compound & symmetry & lab value & theory & V/N [Å^3/atom] \\
\hline
monoclinic indium niobate & - & volume 11.96 Å³/atom (diffraction) & vdW-DF2 & 13.0 \\
MoF5 & C2/m & volume 14.65 Å³/atom (diffraction) & rVV10 & 14.1 \\
cubic strontium titanate & - & volume 11.91 Å³/atom (diffraction) & r²SCAN & 11.9 \\
Cs5P5Se12 & No. 81 & volume 33.46 Å³/atom (292 K, diffraction) & r²SCAN & 34.8 \\
γ-Ni31Si12 & - & volume 11.01 Å³/atom (diffraction) & rev-vdW-DF2 & 10.9 \\
sodium iodide & No. 225 & volume 33.90 Å³/atom (diffraction) & rVV10 & 33.5 \\
zircon-type lutetium orthovanadate & No. 141 & volume 12.80 Å³/atom (298 K, diffraction) & GGA-PBEsol & 12.7 \\
Cs2TlAgBr6 & No. 225 & - & GGA-PBE & 36.1 \\